First-principles data

We ran Stillinger-Weber (force field) on Hg5S3Se2 (R3m) (remark: without LO-TO splitting) and found that its top optical phonon is 343 cm-1.
When trigonal Sr₂SCl₂ (P-3m1) is calculated with r²SCAN+rVV10, the volume is 28 Å³/atom.
When tetragonal Ag₂ZnSn (I-4m2) is calculated with r²SCAN+D3(BJ), the density of states within about 0.2 eV of the Fermi level is 0.326 states/eV per atom and the mean Fermi velocity is 10.84 10⁵ m/s.
When wurtzite cadmium(II) sulfide (P6₃mc) is calculated with LDA, the computed band gap is 0.9 eV. In experiments on CdS (P63mc), the band gap is 2.42 eV.
We ran PET-MAD-S 1.6 (machine-learned potential) on tetragonal Rb₂Mg₂H₄ClF (I4/mmm) and found that its elastic Debye temperature is 404.5 K.
We ran PBEsol on cubic Rb₂CaZnF₆ (Fm-3m) and found that its static permittivity is 9.
When orthorhombic TaW₂C₂ (Immm) is calculated with PBEsol, the density of states within about 0.2 eV of the Fermi level is 0.334 states/eV per atom, the shear modulus (Hill average) is 176.6 GPa, the Young's modulus (Hill average) is 445.6 GPa, the Poisson's ratio (Hill average) is 0.262, the longitudinal speed of sound in a polycrystal is 5.840 km/s and the transverse speed of sound in a polycrystal is 3.317 km/s.
We ran r²SCAN on rhombohedral Ge₃C (R-3m) ((0001) plane strained biaxially by +2.4%, remaining dimensions unchanged) and found that its density of states within about 0.2 eV of the Fermi level is 0.048 states/eV per atom, its energy relative to the unstrained cell is 13.77 meV/atom and its mean in-plane stress, positive in tension is 5.054 GPa.
When hexagonal ZrAu₂Al (P6₃/mmc) is calculated with PBEsol, the elastic constant C33 is 246.6 GPa, the elastic constant C44 is 60.24 GPa, the Poisson's ratio (Hill average) is 0.335, the longitudinal speed of sound in a polycrystal is 4.413 km/s, the transverse speed of sound in a polycrystal is 2.201 km/s and the elastic Debye temperature is 279.8 K.
We ran r²SCAN+D3(BJ) on rhombohedral zirconium(IV) telluride (R-3m) (biaxially strained by -1% in the (0001) plane) and found that its density of states within about 0.2 eV of the Fermi level is 0.238 states/eV per atom, its mean Fermi velocity is 4.668 10⁵ m/s, its energy relative to the unstrained cell is 1.866 meV/atom and its mean in-plane stress, positive in tension is -0.840 GPa.
We ran GW (G0W0 from r²SCAN) on LiNbPtZn (F-43m) and found that its computed smallest direct gap is 1.246 eV.
We ran LDA on ZnIn2SeS3 (Cm) and found that its volume is 24 Å³/atom.
When CuGePS (R3m) is calculated with HSE06, the elastic constant C33 is 172.4 GPa, the elastic constant C44 is 42.41 GPa, the Poisson's ratio (Hill average) is 0.266, the longitudinal speed of sound in a polycrystal is 5.775 km/s, the transverse speed of sound in a polycrystal is 3.259 km/s and the elastic Debye temperature is 405.0 K.
We ran HSE12 on monoclinic Ag₂HgGeSe₃Te (Cm) and found that its volume is 28 Å³/atom.
When cubic Cs₂SiH₆ (Fm-3m) is calculated with LDA, the lowest optical phonon at the zone centre (negative if imaginary) is 76.99 cm⁻¹, the mean electronic relative permittivity is 3.553, the long-wavelength refractive index (mean over directions) is 1.885 and the birefringence (extraordinary less ordinary index) is 0.000.
When Mg2LuNbO6 (R3) is calculated with PBEsol (remark: without LO-TO splitting), the top optical phonon is 739 cm-1.